At the PBEsol level, InGaP2 (Pmn21) shows a V/N of 22.6 Å3/atom.

At the PBEsol level, rocksalt AlAs shows a V/N of 18.0 Å3/atom. In the lab, AlAs (F-43m) shows a volume of 22.67 Å³/atom (diffraction).

According to LDA, Na2Li2Ta3NbO12 (R3) has a V/N of 10.9 Å3/atom.

At the PBEsol level, rhombohedral ScGa₃O₆ (R3) shows a V/N of 10.2 Å3/atom.

According to PBEsol, TiWRh2 (P4/mmm) has a V/N of 14.4 Å3/atom.

At the PBE level, InSb shows a V/N of 36.5 Å3/atom. Experiment gives it a volume of 33.85 Å³/atom (diffraction).

According to PET-OMat-S (machine-learned potential), sudburyite (PdSb) (P6₃/mmc) has a V/N of 21.1 Å3/atom. Experimentally, it has a volume of 20.10 Å³/atom (diffraction).

At the MACE-MPA-0 (machine-learned potential) level, tetragonal Fe₂CoNi (P4/mmm) shows a V/N of 11.7 Å3/atom.

At the PBE level, orthorhombic YAlGe (Cmcm) shows a V/N of 20.5 Å3/atom. Measurements on it find a volume of 20.31 Å³/atom (diffraction).

At the PET-OMat-S (machine-learned potential) level, trigonal LuF₃ (P-3m1) shows a V/N of 13.8 Å3/atom.

At the PBE level, cubic perovskite LaAlO₃ shows a V/N of 11.1 Å3/atom. Measurements on it find a volume of 11.11 Å³/atom (diffraction).

According to PET-OMAD-S (machine-learned potential), rocksalt InP (Fm-3m) has a V/N of 20.4 Å3/atom. When InP (F-43m) is measured, the volume is 25.27 Å³/atom (diffraction).

According to PET-MAD-S 1.6+D3(BJ) (machine-learned potential), chalcopyrite AgAlSe₂ has a V/N of 24.1 Å3/atom. When AgAlSe2 (I-42d) is measured, the volume is 23.83 Å³/atom (diffraction).

At the PET-OMAD-S (machine-learned potential) level, hexagonal Be₅Hf (P6/mmm) shows a V/N of 10.1 Å3/atom.

At the PBE+D3(BJ) level, monoclinic Ga₃Te₂Se (Cm) shows a V/N of 28.0 Å3/atom.

According to PBEsol, cubic Si₇Ge (P-43m) has a V/N of 20.4 Å3/atom.

At the PBE level, Ti2MnB6 (R-3m) shows a V/N of 8.3 Å3/atom.

According to PBE, orthorhombic HfTiSi₂ (Pmc2₁) has a V/N of 16.1 Å3/atom.

At the MACE-MPA-0 (machine-learned potential) level, triclinic Ga₄Al₂AsP₅ (P1) shows a V/N of 21.4 Å3/atom.

According to PBE, orthorhombic Pd₃Fe (Pmmn) has a V/N of 14.7 Å3/atom.

At the r²SCAN+rVV10 level, monoclinic YAl₅N₆ (C2/m) shows a V/N of 9.4 Å3/atom.

At the PBE+D3(BJ) level, SnO (Pmn21) shows a V/N of 18.5 Å3/atom. As measured, SnO (P4/nmm) has a volume of 17.48 Å³/atom (diffraction).

According to PET-OMat-S (machine-learned potential), hexagonal CsRbMg₂Br₃I₃ (P-6m2) has a V/N of 39.5 Å3/atom.

At the PBE level, tetragonal Zn₂SeS (P-4m2) shows a V/N of 21.8 Å3/atom.